Simulation summary

chalcopyrite magnesium silicon arsenide, tin substitutional on arsenic, 1/32 substitution by LDA (remark: doubtful) → calculated widest gap near the Fermi level 0.660 eV; vs measured: undoped MgSiAs2 (I-42d): band gap 1.83 eV
Mg₂CdZnO₄ (P-4m2, #115), silver substitutional on zinc, 1/8 substitution by DD-PBE0 (remark: doubtful) → calculated widest gap near the Fermi level 2.340 eV
chalcopyrite magnesium germanium phosphide, lead substitutional on germanium, 25% Pb doping by r²SCAN → calculated widest gap near the Fermi level 1.287 eV, calculated gap between filled and empty levels 1.287 eV; vs measured: undoped MgGeP2 (sphalerite, F-43m): band gap 2.0 eV
Ge₃Si (Pm, #6), tin substitutional on germanium (site 3 of 12), 1/24 substitution by HSE06 → calculated widest gap near the Fermi level 0.806 eV, calculated gap between filled and empty levels 0.806 eV
AgBC₄N₄ (silver tetracyanoborate) (P-43m, #215), indium substitutional on silver, 1/4 substitution by MGGAC → calculated widest gap near the Fermi level 4.024 eV, calculated gap between filled and empty levels 4.024 eV
Cd₂ZnS₂Se (Cm, #8), neutral selenium vacancy defect (site 2 of 2), 24 atoms/cell by BEEF-vdW → calculated widest gap near the Fermi level 1.450 eV, calculated gap between filled and empty levels 1.450 eV
MgCdZn₂O₄ (Amm2, #38), nickel substitutional on zinc, 1/8 substitution by r²SCAN → calculated widest gap near the Fermi level 0.558 eV, calculated gap between filled and empty levels 0.558 eV
KP (potassium monophosphide) (P2₁2₁2₁, #19), silicon substitutional on phosphorus (6-fold site), 1/16 substitution by AM05 (remark: doubtful) → calculated widest gap near the Fermi level 0.760 eV
Hf₂Zr₂VS₁₀ (P3m1, #156), arsenic substitutional on sulfur (site 2 of 10), 1/30 substitution by HISS (remark: doubtful: the moment doesn't fit the electron count, so bands are partly filled on this k-mesh) → calculated widest gap near the Fermi level 0.650 eV, calculated gap between filled and empty levels 0.000 eV, net spin moment of the cell 3 μB, largest spin moment on one atom 1.900 μB
AgHg2BS4 (Pmn21) by HSE06 → calculated widest gap near the Fermi level 1.660 eV, calculated gap between filled and empty levels 1.660 eV
Sn₂Si₅Ge₇ (P1, #1) by TPSS → calculated widest gap near the Fermi level 0.350 eV, calculated gap between filled and empty levels 0.350 eV
LiLuNiSn (F-43m, #216) by DSH+SOC → calculated widest gap near the Fermi level 0.257 eV, calculated gap between filled and empty levels 0.257 eV
Sb4Te3 (R-3m) by PBE0 (remark: doubtful) → calculated widest gap near the Fermi level 0.628 eV, calculated gap between filled and empty levels 0.628 eV
NiRhF6 (P312), neutral F vacancy, 24-atom cell by HSE06 → calculated widest gap near the Fermi level 1.725 eV, calculated gap between filled and empty levels 0.747 eV, net spin moment of the cell 8 μB, largest spin moment on one atom 1.796 μB
Cd2SnO4 (Pbam), Zn substituting for Sn, 1 in 4 by ωB97X (remark: doubtful: the run may have ended in a false, metastable or unconverged electronic or spin state) → calculated widest gap near the Fermi level 1.019 eV, calculated gap between filled and empty levels 0.000 eV
InAl3As4 (I212121), neutral As-on-In antisite, 32-atom cell by DD-PBE0 → calculated widest gap near the Fermi level 0.421 eV, calculated gap between filled and empty levels 0.421 eV
CdHg₅STe₅ (Cm, #8), neutral tellurium-on-mercury antisite defect (site 2 of 5), 36 atoms/cell by HSE06 → calculated widest gap near the Fermi level 0.524 eV, calculated gap between filled and empty levels 0.524 eV
MgHg₂S₃ (Imm2, #44) by LDA → calculated widest gap near the Fermi level 0.681 eV, calculated gap between filled and empty levels 0.681 eV
BaPdI₄O₁₂ (P1, #1), fluorine substitutional on oxygen (site 4 of 12), 4.17% F doping by HSE06 → calculated widest gap near the Fermi level 1.752 eV, calculated gap between filled and empty levels 1.752 eV, net spin moment of the cell 1 μB; vs measured: undoped BaPdI4O12 (P1): band gap 1.97 eV (UV-vis diffuse reflectance)
In₄Ga₃BP₈ (P2, #3), silicon substitutional on gallium (site 2 of 3), 1/6 substitution by HSE06 → calculated widest gap near the Fermi level 1.200 eV, calculated gap between filled and empty levels 0.000 eV
HgCr₂O₄ (mercury chromite) (Fd-3m, #227), zinc substitutional on mercury, 1/4 substitution by HSE06 → calculated widest gap near the Fermi level 2.670 eV, calculated gap between filled and empty levels 2.670 eV, net spin moment of the cell 24 μB, largest spin moment on one atom 2.920 μB
Cd₆ZnS₄Se₃ (R3m, #160), antimony substitutional on sulfur (site 3 of 4), 1/12 substitution by HSE06 (remark: doubtful: a hybrid seldom loses a moment, so this one has probably kept a false state from its start) → calculated widest gap near the Fermi level 1.044 eV, calculated gap between filled and empty levels 0.000 eV, net spin moment of the cell 0.000 μB, largest spin moment on one atom 0.000 μB
Cd₃ZnSe₂Te₂ (Pm, #6), copper substitutional on cadmium (site 2 of 3), 1/12 substitution by HSE06 → calculated widest gap near the Fermi level 1.366 eV, calculated gap between filled and empty levels 0.000 eV
Sr₂HgP₂ (Cmc2₁, #36), neutral strontium vacancy defect (5-fold site), 30 atoms/cell by PBEsol → calculated widest gap near the Fermi level 0.536 eV, calculated gap between filled and empty levels 0.000 eV
Cs₃KS₂ (P-4m2, #115), rubidium substitutional on cesium (site 2 of 3), 1/12 substitution by PBEsol → calculated widest gap near the Fermi level 1.915 eV, calculated gap between filled and empty levels 1.915 eV
BaCaCdSb₂ (Cmc2₁, #36) by r²SCAN+rVV10 → calculated widest gap near the Fermi level 0.603 eV, calculated gap between filled and empty levels 0.603 eV
ZnN₆ (P1, #1), neutral silver interstitial defect, 28 atoms/cell by HSE06 → calculated widest gap near the Fermi level 1.747 eV, calculated gap between filled and empty levels 1.377 eV, net spin moment of the cell 1 μB, largest spin moment on one atom 0.196 μB
CdAs₂ (cadmium diarsenide) (I4₁22, #98), calcium substitutional on cadmium, 1/16 substitution by DD-RSH-CAM → calculated widest gap near the Fermi level 1.017 eV, calculated gap between filled and empty levels 1.017 eV; vs measured: undoped CdAs2 (I4122): band gap 1.0 eV (approximate value, crystalline)
Zr₃TiO₈ (P-43m, #215) by mBJ → calculated widest gap near the Fermi level 4.359 eV, calculated gap between filled and empty levels 4.359 eV
BaSr₂CaTe₄ (P2/m, #10), antimony substitutional on tellurium (next to 1 Ba, 2 Ca and 3 Sr), 1/16 substitution by DD-r²SCANH (remark: doubtful) → calculated widest gap near the Fermi level 1.227 eV, calculated gap between filled and empty levels 1.227 eV
HCuTlSeO5 (P21/m), Sn substituting for Tl, 1 in 4 by HSE06 (remark: not the ground state) → calculated widest gap near the Fermi level 2.264 eV, calculated gap between filled and empty levels 0.316 eV, net spin moment of the cell 3 μB, largest spin moment on one atom 0.779 μB
Li₇TaO₆ (R3, #146), silicon substitutional on lithium (site 3 of 3), 3.57% Si doping by WC → calculated widest gap near the Fermi level 2.125 eV, calculated gap between filled and empty levels 0.441 eV